Simulation summary

SnS in P4₁2₁2 / HSE06 / calculated electronic band gap 1.03 eV; vs measured: SnS (alpha-SnS, orthorhombic Pnma): band gap 1.05 eV